We ran DFT-PBEsol on InU in P4/mmm, No. 123 (remark: without LO-TO splitting) and found that its top zone-centre optical mode is 151 cm⁻¹.

When wolframite-type VInO₄ in P2/c, No. 13 (-1% isotropic strain within the (100) plane) is calculated with DFT-PBEsol, the average volume per atom is 11 Å^3/atom. Experimentally, unstrained VInO4 (Cmcm) has a volume of 13.53 Å³/atom (diffraction).

When Mg2Cu in Fm-3m is calculated with WC, the average volume per atom is 20 Å^3/atom. In experiments on Mg2Cu (Fddd), the volume is 18.22 Å³/atom (diffraction).

We ran SCAN+rVV10 on SnGeSi8 in Imm2 and found that its calculated energy gap is 0.4 eV.

We ran hybrid DFT (HSE06) on GaAl₃Cd₂Te₈ in C2, No. 5 and found that its average volume per atom is 33 Å^3/atom.

When C₆H₁₆Al₂Cl₄N₂ in P-1, No. 2 (pressurized to 1.5 GPa) is calculated with GLLB-SC, the calculated energy gap is 9.0 eV.

We ran DFT-PBEsol on AlGaAgNaO₄ in I-4, No. 82 (I-4 atomic arrangement with 33% mixed pairs) and found that its energy relative to the I-4 ordering with 100% unlike pairs is -2.429 meV/atom.

We ran DFT (r2SCAN) on Ag₃PO₄ in P-43m, No. 215 and found that its ΔHf is -1.2 eV per atom. In the lab, Ag3PO4 (P-43n) shows a formation enthalpy of -988.31 kJ/mol.

When Eu2H3Cl in P-3m1 (+2.4% biaxial strain in the (0001) plane) is calculated with HISS, the calculated energy gap is 2.0 eV.

When AlB₃N₄ in Amm2, No. 38 is calculated with hybrid DFT (HSE06), the calculated energy gap is 6.2 eV.

When RhV in Cmmm, No. 65 (-1.5% [010] uniaxial strain) is calculated with DFT (r2SCAN), the unit-cell edge length a is 5.780 Å, the b lattice parameter is 6.602 Å, the c-axis length is 2.802 Å, the calculated density is 9.556 g/cm3, the mean nearest-neighbour distance is 2.483 Å and the distance from vanadium to the closest atom in its first coordination shell is 2.344 Å.

When Al₃GaMg₂O₈ in R3m, No. 160 (+2.4% isotropic strain within the (10-10) plane) is calculated with hybrid DFT (HSE06), the calculated direct gap Eg,dir is 4.983 eV, the harmonic average of the effective mass of holes over crystal directions is 1.456 m_0, the strain energy Es is 12.56 meV/atom and the average in-plane stress (tensile positive) is 8.702 GPa.

We ran PET-OMat-S (machine-learned potential) on Zn₂Ge₂PAs₃ in P1, No. 1 (C2 configuration) and found that its average volume per atom is 23 Å^3/atom.

We ran DFT (r2SCAN) on delafossite CuScO₂ in R-3m, No. 166 ((11-20) plane strained biaxially by +4.5%, remaining dimensions unchanged) and found that its calculated direct gap Eg,dir is 2.493 eV. Experiment gives unstrained CuScO2 (3-layer polytype, R-3m) an optical gap of 3.88 eV (powder, UV-vis absorption spectra).

We ran PBEsol+DMFT on GaPtMo in Cmmm, No. 65 (+2% [100] uniaxial strain) and found that its largest long-lived d-shell local moment in the paramagnetic state is 0.201 Bohr magnetons, its maximum instantaneous local moment of a d shell is 1.789 Bohr magnetons and its quasiparticle mass enhancement is 1.144.

When PbZn₂Se₄ in I-42m, No. 121 is calculated with SevenNet-0 (machine-learned potential) (remark: without LO-TO splitting), the top zone-centre optical mode is 197 cm⁻¹.

When BeNaKGeCl₆ in R3, No. 146 is calculated with PET-MAD-S 1.6+D3(BJ) (machine-learned potential), the ΔHf is -1.7 eV per atom.

We ran DFT-PBEsol on CuSiP₂ in I-42d, No. 122 (remark: without LO-TO splitting) and found that its top zone-centre optical mode is 459 cm⁻¹.

We ran r2SCAN+rVV10 on SnSi₃O₆ in R3, No. 146 (at the lattice parameters of SnGe₃O₆) and found that its elastic modulus C33 is 18.53 GPa, its elastic modulus C44 is 9.88 GPa and its Poisson's ratio (Voigt–Reuss–Hill average) is 0.200.

We ran MACE-MPA-0 (machine-learned potential) on LaTaN2O in P3221 (remark: without LO-TO splitting) and found that its top zone-centre optical mode is 892 cm⁻¹.

When SbGaO₂Se in P4mm, No. 99 is calculated with MACE-MPA-0 (machine-learned potential), the average volume per atom is 17 Å^3/atom.

When Ta₂CuO₆ in Cmmm, No. 65 is calculated with hybrid DFT (HSE06), the calculated energy gap is 2.9 eV. In experiments on Ta2CuO6 (phase not stated), the band gap is 2.4 eV.

When Zn₄NdBa₃ in P4/mmm, No. 123 is calculated with SevenNet-0 (machine-learned potential), the average volume per atom is 32 Å^3/atom.

When C₁₀H₁₂Cl₂AgN₄O₂ in P-1, No. 2 is calculated with r2SCAN+D3(BJ), the ΔHf is -0.2 eV per atom.

We ran vdW-DF-cx on MgSiN₂ in Cm, No. 8 (remark: doubtful) and found that its electron band mass is 0.49 m_0.

When Ti2ZnGa in P4/mmm (+3.6% biaxial strain in the (001) plane, other dimensions held) is calculated with AM05, the DOS within ~0.2 eV of EF is 0.957 states/eV per atom, the strain energy Es is 29.46 meV/atom and the average in-plane stress (tensile positive) is 8.141 GPa.

When Si₄Ge₃Sn in Pmm2, No. 25 (+3% isotropic strain within the (010) plane) is calculated with DFT-PBEsol (remark: without LO-TO splitting), the top zone-centre optical mode is 386 cm⁻¹.

We ran DFT-PBEsol on AgNi₄ in I4/m, No. 87 and found that its magnetization M is 0.4 μB/atom.

When orthorhombic NiSe₂ is calculated with optB88-vdW, the DOS within ~0.2 eV of EF is 0.609 states/eV per atom.

When Pt2Co2GeSi3 in Pm (+5.4% shear strain between [001] and [010]) is calculated with optB88-vdW, the DOS within ~0.2 eV of EF is 0.253 states/eV per atom, the strain energy Es is 12.76 meV/atom and the shear component of the stress tensor is 5.315 GPa.

We ran DFT (r2SCAN) on Sc₃S in R-3c, No. 167 and found that its calculated density is 3.068 g/cm3, its mean nearest-neighbour distance is 2.497 Å, its unit-cell edge length a is 6.066 Å, its c-axis length is 17.01 Å and its average of the 6 shortest interatomic distances from the S site is 2.497 Å.

We ran DFT-PBEsol on L12 SnNi₃ in Pm-3m, No. 221 (+2.4% [001] uniaxial strain) and found that its average volume per atom is 13 Å^3/atom. As measured, unstrained SnNi3 (Pm-3m) has a volume of 13.03 Å³/atom (diffraction).